NbZrHfS₆, neutral Hf monovacancy in a sheet, 36-atom supercell by DFT-PBEsol => DOS within ~0.4 eV of E_F 0.094 states/eV per atom
MgCdZn4O6 (C2/m), (100) surface, 19.5 Å film by DFT-HSE06 => calculated min. direct gap 2.352 eV
Sn₄CaSe₅ (Immm), Bi atom occupying a Sn lattice site (site 2 of 2), substituted fraction x = 1/12 by DFT-r2SCAN => lattice parameter a 4.307 angstrom, length of lattice vector b 6.019 angstrom, unit-cell edge length c 21.12 angstrom, average distance from the dopant site to its 6 nearest neighbors 2.995 angstrom, per-atom volume change ΔV/V_0 0.337 %
In₃S₄ (I4₁/amd), Cd atom occupying an In lattice site (6-fold site), substituted fraction x = 1/12 by DFT-PBEsol => DOS within ~0.4 eV of E_F 0.277 states/eV per atom
AlCrSe₃ (P2₁/m), isolated sheet, 1 monolayer by r²SCAN+rVV10 => effective mass of electrons 0.94 m0
SrBiSe2F (P4/nmm) by r²SCAN+D3(BJ) => calculated min. direct gap 0.858 eV
Cu₃Ag (Imma) by DFT-PBEsol => cell volume per atom 12.7 Å3/atom
Bi₂Rh₃S₂ (R3̄m), neutral Rh monovacancy, 28-atom supercell by DFT-r2SCAN => DOS within ~0.4 eV of E_F 0.473 states/eV per atom
MnSnS4 (P2/m), sheet, 2 layers by r²SCAN+rVV10 (remark: doubtful: so small a gap may close between the k-points) => calculated band gap 0.05 eV
Co₈Nb₃Ta (Imm2) by DFT-PBEsol => formation enthalpy -0.21 eV per atom
MoZrO₅ (C2/c) by DFT-HSE06 (remark: doubtful: it relaxed to a cell whose proportions differ from the given one's by over 8%) => calculated band gap 3.64 eV
RbCuCl3 (C2/c), neutral Cu vacancy (site 1 of 2), 40-atom cell, from the pure elements by DFT-PBEsol => formation enthalpy 1.68 eV
La₄MgCaS₆ (P2/m) by DFT-PBEsol => cell volume per atom 23.1 Å3/atom
ZrHf₃Se₆ (R3̄) by DFT-PBEsol => cell volume per atom 22.3 Å3/atom
MnRhSb (F-43m) by PBEsol+SOC => net spin moment 1.07 μB per atom; vs measured: saturation moment per atom = 1.21 μB (C1_b half-Heusler)
PtSn₄S₁₀ (P3̄m1), neutral S monovacancy (site 4 of 5), 45-atom cell, μ_i = μ_i(pure element) by r²SCAN+D3(BJ) => formation enthalpy 2.00 eV
WMo2SnS8 (P-6m2) by MN15 => calculated largest energy gap near the Fermi level 2.070 eV, calculated ε(lowest unoccupied) − ε(highest occupied) 2.070 eV
Ni₂Co₂Fe₅Mn (P4mm), Ir atom occupying a Co lattice site (next to 4 Co and 8 Fe), dopant: Ir, 25% by r²SCAN-L => DOS within ~0.4 eV of E_F 1.077 states/eV per atom, spin polarization near E_F -12.58 %, total magnetization of the cell 28.49 Bohr magnetons, maximum local spin moment 2.576 Bohr magnetons
Rh₆WV (P6̄m2), neutral Rh monovacancy (site 1 of 2), 24-atom cell, μ_i = μ_i(pure element) by rev-vdW-DF2 (remark: doubtful: it includes the strain energy of another functional's geometry) => formation enthalpy 2.56 eV
TaLaBa₂O₆ (R3̄), Sb atom occupying a Ta lattice site, substituted fraction x = 1/4 by DFT-HSE06 => lattice parameter a 6.135 angstrom, unit-cell edge length c 14.80 angstrom, average distance from the dopant site to its 6 nearest neighbors 1.995 angstrom, per-atom volume change ΔV/V_0 -0.114 %
D03 Fe₃Ge by rev-vdW-DF2 => DOS within ~0.4 eV of E_F 0.929 states/eV per atom, spin polarization near E_F -9.94 %, maximum local spin moment 2.550 Bohr magnetons; vs measured: Fe3Ge (Pm-3m): ordered moment = 2.2 μB (for Fe, by magnetisation measurements)
NbTa₅ (R3̄m) by optB88-vdW => formation enthalpy 0.14 eV per atom
CdLi₂SiSe₂STe (Cm) by HSE12 (remark: doubtful: it includes the strain energy of another functional's geometry) => alloy formation enthalpy from the Cm parent compounds Li₂CdSiSe₃Te and Li₂CdSiS₃Te -3.328 meV/atom
ZnTiZr₄ (Cmmm) by DFT-r2SCAN => cell volume per atom 20.6 Å3/atom